Calculated properties

[r2SCAN meta-GGA] Y₇Ir₂Te₂ in Imm2: lattice constant a = 3.967 Å, lattice constant b = 15.74 Å, lattice constant c = 9.525 Å, density = 7.047 g/cm³, mean distance to the nearest neighbour = 2.947 Å, shortest distance from Ir to its first shell of neighbours = 2.855 Å
[HSE06 hybrid DFT] Rb2CuAgHfTe4 in C222, at 1 GPa: lattice constant a = 6.437 Å, lattice constant b = 14.72 Å, lattice constant c = 6.226 Å, density = 5.805 g/cm³, mean distance to the nearest neighbour = 2.918 Å, shortest distance from Te to its first shell of neighbours = 2.650 Å
[r2SCAN meta-GGA] Ge₅STe₄ in R-3m: lattice constant a = 4.147 Å, lattice constant c = 50.51 Å, density = 5.998 g/cm³, mean distance to the nearest neighbour = 2.910 Å
[HSE06 hybrid DFT] SrCaTi₂N₄ in P4mm: lattice constant a = 3.823 Å, lattice constant c = 7.600 Å, density = 4.177 g/cm³, mean distance to the nearest neighbour = 2.038 Å
[HSE06+D3] Bi₂Sb₄SeTe₈ in P3m1: lattice constant a = 4.265 Å, lattice constant c = 30.74 Å, density = 6.874 g/cm³, mean distance to the nearest neighbour = 3.006 Å, shortest distance from Bi to its first shell of neighbours = 3.030 Å, longest distance from Bi to its first shell of neighbours = 3.218 Å
[HSE06 hybrid DFT] Cs₂TlAlCl₆ in Fm-3m, -0.75% biaxial strain in the (111) plane: lattice constant a = 10.83 Å, density = 3.712 g/cm³, mean distance to the nearest neighbour = 2.706 Å, shortest distance from Cl to its first shell of neighbours = 2.334 Å, longest distance from Cl to its first shell of neighbours = 2.334 Å, strain normal to the (111) plane = 1.093 %
[r2SCAN meta-GGA] Mg₂Be₂ZnTe₅ in R3m, at 2 GPa: lattice constant a = 3.947 Å, lattice constant c = 49.48 Å, density = 5.746 g/cm³, mean distance to the nearest neighbour = 2.765 Å, shortest distance from Mg to its first shell of neighbours = 2.885 Å, longest distance from Mg to its first shell of neighbours = 2.933 Å
[r2SCAN meta-GGA] α-dimagnesium diphosphate: lattice constant a = 6.954 Å, lattice constant b = 8.290 Å, lattice constant c = 9.069 Å, density = 3.089 g/cm³, mean distance to the nearest neighbour = 1.611 Å, β of the conventional cell = 113.8 °; vs measured: b = 8.295 Å (X-ray diffraction, on the paper's own axes), density 3.058 g/cm³ (monoclinic)
[DFT (PBEsol)] Ag₂In₃Bi in Fmm2: lattice constant a = 5.650 Å, lattice constant b = 9.910 Å, lattice constant c = 9.835 Å, density = 9.278 g/cm³, mean distance to the nearest neighbour = 2.925 Å
[HSE06 hybrid DFT] 3R beta-CuCNS: lattice constant a = 3.897 Å, lattice constant c = 16.43 Å, density = 2.804 g/cm³, mean distance to the nearest neighbour = 1.478 Å, shortest distance from C to its first shell of neighbours = 1.161 Å, longest distance from C to its first shell of neighbours = 1.161 Å; vs measured: a = 3.857, c = 16.449 Å (3-layer polytype, powder X-ray diffraction); CuCNS (phase not stated): density 2843 kg/m³ (298 K)
[r2SCAN meta-GGA] HfZr₄CN₄ in R3m, +1% uniaxial strain along [1-100]: lattice constant a = 3.277 Å, lattice constant c = 39.71 Å, density = 8.300 g/cm³, mean distance to the nearest neighbour = 2.277 Å, shortest distance from Zr to its first shell of neighbours = 2.278 Å, longest distance from Zr to its first shell of neighbours = 2.389 Å
[r2SCAN meta-GGA] CrWB₈ in Pmn2₁, at 8 GPa: lattice constant a = 2.893 Å, lattice constant b = 11.16 Å, lattice constant c = 4.809 Å, density = 6.894 g/cm³, mean distance to the nearest neighbour = 1.819 Å, shortest distance from B to its first shell of neighbours = 1.705 Å